DFT results

Sc15In16HfS48 [P1] was studied in HSE06+D3, where its volume per atom equals 22 Å³/atom.
Measurements on RhSb3 (Im-3) find a formation enthalpy of -140 kJ/mol (give or take 0.022, by direct synthesis calorimetry). Within r²SCAN+rVV10, RhSb3 [Im-3] is found to have a formation energy from the elements of -0.4 eV/atom.
Ag2SnTeS2 [Cmc2_1] was studied in r²SCAN+rVV10, where its compression modulus equals 51 GPa.
Within r²SCAN, monoclinic nickel diphosphide is found to have a rigidity modulus of 76 GPa and a modulus of elasticity of 189 GPa.
The (101) surface of Bi4O3(BO3)2 [P21/c] was studied in r²SCAN+rVV10, where its E_vac − E_VBM equals 5.0 eV.
Within r²SCAN, SrNdCuS3 [Pnma] is found to have a vertical energy gap from the conduction band edge to the next band up of 0.49 eV, a smallest energy separation to the next band among states near the valence band maximum of 0.00 eV, a minimum eigenvalue of the hole effective-mass tensor of 0.85 m_0, a largest principal effective mass of holes of 2.88 m_0, an absolute VBM offset between spin channels of 0.00 eV and a splitting between the top two valence bands at the VBM of 0.03 eV.
Within the study of adsorption in HSE06+D4 (starting from r²SCAN's structures), the (010) surface of W3B [Cmcm] is found to have an O adsorption energy (HSE06+D4) of -1.81 eV.
Within RPBE, a (0001)-oriented surface of PtAg5 [P-62m] is found to have a RPBE ΔE_ads(*H) of -0.22 eV.